Calculated properties

compound  space group  system  method  cell volume per atom [Å³ per atom]  experiment
Nb3PdH3  No. 123  -  PBE  11  -
Mo3Re2B4C3  No. 187  -  r²SCAN  10  -
rhombohedral perovskite LaAlO3  -  nonmagnetic calculation  r²SCAN  11  LaAlO3 (R-3c): volume 11.05 Å³/atom (diffraction)
Si6O11Cl2  No. 42  -  PBE  19  -
KTi3Cl6  No. 162  -  r²SCAN+rVV10  24  -
Ba2ZrGeO6  No. 166  -  r²SCAN  14  -
Mn2GeO6  No. 14  -  r²SCAN  9  -
HfZrB8  No. 38  -  r²SCAN  9  -
Ag4Cr5S10  No. 12  -  r²SCAN+rVV10  19  -
Ba2CrF6  No. 139  -  r²SCAN  15  -
Sm2Rh17  No. 166  -  PBE  16  -
Tl2AgCrF6  No. 225  -  PBE  17  -